{"compound": "AlGa2Nb", "space_group": "I4/mmm", "system": "(001) facet", "method": "r2SCAN meta-GGA", "surface energy [J/m2]": 1.9}
{"compound": "Rb2Sn2O3", "space_group": "Pmmn", "method": "TASK", "computed excess of the least direct gap over the band gap in TASK [eV]": 0.00}
{"compound": "PtAg2H2", "space_group": "Cmcm", "method": "r2SCAN+D4", "shear modulus [GPa]": 15, "Young's modulus [GPa]": 41}
{"compound": "CuMnO3", "space_group": "P-1", "method": "r2SCAN+U", "bulk modulus [GPa]": 181}
{"compound": "AlMgY", "space_group": "P6_3/mmc", "method": "DFT (PBEsol)", "shear modulus [GPa]": 43, "Young's modulus [GPa]": 103}
{"compound": "zircon-type ZrSiO4", "method": "r2SCAN meta-GGA", "volume [Å³/atom]": 11, "measured": "volume 10.93 Å³/atom (diffraction)"}
{"compound": "InAlF4", "space_group": "Pnma", "method": "r2SCAN meta-GGA", "volume [Å³/atom]": 14}
{"compound": "Ga4As3P", "space_group": "P-43m", "method": "r2SCAN meta-GGA", "lattice thermal conductivity along a at 300 K by the Boltzmann equation in r2SCAN [W/(m K)]": 38.24, "lattice thermal conductivity along b at 300 K by the Boltzmann equation in r2SCAN [W/(m K)]": 38.24, "lattice thermal conductivity along c at 300 K by the Boltzmann equation in r2SCAN [W/(m K)]": 38.24, "free path beyond which half of the heat is carried at 300 K by the Boltzmann equation in r2SCAN [nm]": 351.8, "mean lattice thermal conductivity with one isotope of each element at 300 K by the Boltzmann equation in r2SCAN [W/(m K)]": 38.97, "share of the heat-carrying phonons' scattering that is by four-phonon collisions at 300 K by the Boltzmann equation in r2SCAN [%]": 8.9}